Calculated properties

We ran HSE06 on tetragonal Na3PS4 in P-421c and found that its computed electronic band gap is 3.37 eV. Experimentally, it has a band gap of 4.05 eV (powder, UV-vis diffuse reflectance).

We ran r²SCAN on Cs₃Ga₈Pb in I4̄m2, no. 119 and found that its volumetric mass density is 5.62 g cm⁻³, its decomposition energy ΔEd (compound minus competing phases) is 58 meV per atom, its cohesion energy is 2.48 eV/atom and its D(EF) is 0.33 per eV per atom.

When LaScS3 in Cmcm is calculated with r²SCAN, the magnetization M is 0.00 μ_B/atom.

When CdInPSe₄ in I4̄, no. 82 is calculated with r2SCAN+rVV10, the heat of formation is -0.33 eV/atom.

When KMn₄As₃ in R3̄m, no. 166 is calculated with r2SCAN+rVV10, the DOS effective mass of electrons mde is 10.81 m_0, the smallest principal value of the conduction-band effective mass tensor is 3.92 m_0, the largest principal value of the conduction-band effective mass tensor is 9.07 m_0, the splitting between the lowest and next conduction bands at the conduction band minimum is 0.43 eV, the DOS effective mass md* for holes is 1.91 m_0 and the minimum eigenvalue of the hole effective-mass tensor is 0.43 m_0.

When roquesite (copper indium disulfide) is calculated with HSE06, the computed smallest direct gap is 1.20 eV. As measured, it has a band gap of 1.53 eV (chalcopyrite).

When SrCu₂Ge in R3̄m, no. 166 (wavelength: 633, thickness: 10) is calculated with PBEsol, from the optical spectrum, the conduction-electron plasma energy is 5.06 eV.

When beta-cadmium dihydroxide is calculated with the Bethe-Salpeter equation (on r2SCAN's bands), the BSE binding energy of the lowest singlet exciton is 0.481 eV and the singlet–triplet exchange splitting of the lowest exciton is 53.3 meV.

We ran r2SCAN+rVV10 on CsSrBrCl₂ in I4/mcm, no. 140 and found that its highest Γ-point phonon frequency without LO–TO splitting is 238 cm-1, its wavenumber of the most intense Raman band is 89 cm-1, its Raman efficiency of the most intense line above 50 cm⁻¹ is 12.1 10⁻⁹ per cm and steradian, its total Raman dS/dΩ (non-LO modes with ω > 50 cm⁻¹) is 35.1 10⁻⁹ per cm and steradian and its area of the strongest Raman peak normalized to the total area above 50 cm⁻¹ (LO phonons omitted) is 35 %.

We ran r2SCAN+rVV10 on KInTe2 in I4/mcm and found that its cell volume per atom is 33.9 Å3/atom. In the lab, it shows a volume of 33.53 Å³/atom (diffraction).

When LiGaSi₂O₆ clinopyroxene in C2/c, no. 15 is calculated with HSE06, the static εr is 8.9.

We ran r2SCAN, from the optical spectrum on Ag₂Cu₂Ga₆O₉ in P2₁/m, no. 11 (wavelength: 808, thickness: 10) and found that its conduction-electron plasma energy is 3.48 eV.

When sulfur monobromide in Aea2, no. 41 is calculated with r2SCAN+rVV10, averaged at 300 K, the mean hole effective mass mh* is 1.35 m_0.

When NaCaBi in P6₃/mmc, no. 194 is calculated with r²SCAN, the cell volume per atom is 29.9 Å3/atom.

We ran r²SCAN on delta-Ti₃Hg in Pm3̄m, no. 221 and found that its magnetization M is 1.03 μ_B/atom.

We ran PBEsol on LiPtH2 in R-3m and found that its electrical resistivity of a square nanowire 8 nm wide at 300 K (with SOC) is 9.7 μΩ·cm.